formula & space group & system & expt. & theory & remark & result \\
\hline
monoclinic Ge4SSeTe2 & Pm, No. 6 & neutral Ge-site vacancy (VGe) (next to 1 Se and 2 Te), 32-atom supercell, elemental reference states & - & PW91 & doubtful: it includes the strain energy of another functional's geometry & formation energy 0.9 eV \\
WMoS4 & P-6m2 & V substituting for Mo, 25% V & undoped WMoS4 (alloy, P63/mmc): band gap = 1.4 eV (photoluminescence at ambient conditions) & optB88-vdW & - & computed widest gap near the Fermi level 0.698 eV; computed gap between filled and empty levels 0.000 eV \\
trigonal Al$_8$AsP$_7$ & P3m1 & - & - & SevenNet-l3i5 (machine-learned potential) & - & volume 21 Å³ per atom \\
η2-AlCu(100) surface & - & film thickness 3.9 Å & - & PBEsol & - & mean distance to the nearest neighbour 2.421 Å; distance between the film's outermost nuclei 2.544 Å; shortest distance between two atoms 2.412 Å \\
SnSi2Ge3 & Cm & (010) surface, 8.1 Å film, hydrogen-capped & - & HSE06 & - & electron affinity 3.1 eV \\
BaCu2As2 & I4/mmm & (100) surface, 8.4 Å film & - & r2SCAN+D3(BJ) & doubtful & density of states within about 0.2 eV of the Fermi level 0.432 states/eV per atom \\
rhombohedral CdPb$_4$STe$_4$(11$\bar{2}$0) surface & R3m & film thickness 8.8 Å & - & LDA & - & electron affinity 4.1 eV \\
orthorhombic Al$_4$Cu(110) surface & Immm & film thickness 9.0 Å & - & PBE & doubtful: it includes the strain energy of another functional's geometry & surface energy 0.8 J/m² \\
vacancy-ordered double perovskite dicesium tin hexaiodide & - & - & volume = 43.67 Å³/atom (293 K, diffraction) & PET-OMat-S (machine-learned potential) & - & volume 49 Å³ per atom \\
tetragonal HfZrO$_4$ (hafnium zirconate) & P$\bar{4}$m2 & F atom occupying an O lattice site (FO) (next to 2 Zr), site fraction 1/16 & - & PBEsol & - & computed widest gap near the Fermi level 4.218 eV; computed gap between filled and empty levels 0.000 eV \\
monoclinic GeS$_4$Sn & P2/m & - & - & PBE0@PBE & - & computed smallest direct gap 2.468 eV \\
Hf4CN2 & I4/mmm & - & - & LDA & - & density of states within about 0.4 eV of the Fermi level 0.418 states/eV per atom \\